Ag4WO5 (I4/m), -1% biaxial strain in the (001) plane
functional: HSE
calculated E_gap: 0.73 eV

rhombohedral AlLuH₆ (R3̄m)
functional: rev-vdW-DF2
remark: doubtful
direction-averaged hole mass m_h (harmonic mean): 0.426 m_e

hexagonal indium(III) antimonide (P6̄m2)
functional: rev-vdW-DF2
formation energy: 0.11 eV/atom
experiment: InSb (zincblende, F-43m): formation enthalpy = -30.5 kJ/mol (300 K)

Y2Sn3 (Cmcm)
functional: HISS
calculated E_gap: 0.00 eV

tetragonal chromium arsenide (I4₁md)
functional: MS1
V/N: 16.6 A^3/atom
experiment: CrAs (Pnma): volume = 15.57 Å³/atom (diffraction)

monoclinic BaSb₃ (P2₁/c)
functional: GW (G0W0@r²SCAN)
calculated E_gap: 0.97 eV

cubic Ni₄Ru₃FeNb₄Mg₄ (P4̄3m)
functional: r²SCAN
formation energy: -0.13 eV/atom

CaGa4O7 (C2/c), +1.5% uniaxial strain along [010]
functional: GGA-PBEsol
total energy per atom referenced to zero strain: 1.060 meV atom⁻¹
uniaxial stress (tension positive): 1.796 GPa